| Formula | Symmetry | System | Theory | Remark | Result | measured |
|---|---|---|---|---|---|---|
| CrMoN2 (10-10) surface | P63/mmc | thickness t = 12.0 Å | PET-OMat-S (machine-learned potential) | - | γ_surf 1.8 J m-2 | - |
| vacancy-ordered double perovskite Rb2TiCl6 | Fm-3m | (111) surface, 5.9 Å film | DFT-PBE | - | electron affinity χ 4.5 eV | - |
| Nb5Se2S2 | C2/m | (001) surface, 6.9 Å film | DFT-PBEsol | - | γ_surf 0.9 J m-2 | - |
| CoNiSi | F-43m | - | DFT-PBE | - | calculated E_gap 0.0 eV | - |
| InAlPAs | Cm | - | PBEsol+D3(BJ) | - | cell volume per atom 23 Å³ per atom | - |
| Heusler Co2FeGe | Fm-3m | (110) surface, 4.0 Å film | MACE-MPA-0 (machine-learned potential) | - | γ_surf 1.7 J m-2 | - |
| Al3GaN4 | P63mc | - | DFT (LDA) | - | calculated E_gap 3.6 eV | Al0.75Ga0.25N (alloy, wurtzite, P63mc): band gap 5.25 eV (film, 300 K, deep-UV photoluminescence) |
| MgScGaO4 | R3m | - | DFT-PBEsol | - | wavenumber of the lowest-lying optical phonon at the Brillouin zone centre (negative if imaginary) 119.3 1/cm | - |
| Si2CGe | P-4m2 | (100) surface, 8.7 Å film | DFT-PBE | doubtful: it includes the strain energy of another functional's geometry | γ_surf 0.7 J m-2 | - |
| SiGeN2O | P21 | (100) surface, 14.3 Å film | HSE06@PBE | - | electron affinity χ 3.0 eV | - |
| baddeleyite (zirconium(IV) oxide) | - | - | SevenNet-0 (machine-learned potential) | - | cell volume per atom 12 Å³ per atom | volume 11.88 Å³/atom (diffraction) |
| SnSiO4 | I-4 | - | MACE-MPA-0 (machine-learned potential) | - | heat of formation -2.2 eV atom⁻¹ | - |
| rock-salt zinc monoxide (110) surface | - | thickness t = 9.1 Å | DFT-HSE06 | - | ionization potential 6.1 eV | ZnO (P63mc): ionisation energy 7.82 eV (photothreshold) |
| tetradymite-type Sb2SeTe2 | R-3m | sheet, 2-layer stack | PBE+D3(BJ) | - | ionization potential 4.7 eV | - |
| Ga2BSbAs2 | P3m1 | (11-20) surface, 9.7 Å film | DFT (LDA) | - | calculated E_g^dir 0.805 eV | - |
| BaIn2SiGe | I4mm | - | DFT-r2SCAN | - | N(E) within ~0.4 eV of E_F 0.349 states/eV per atom | - |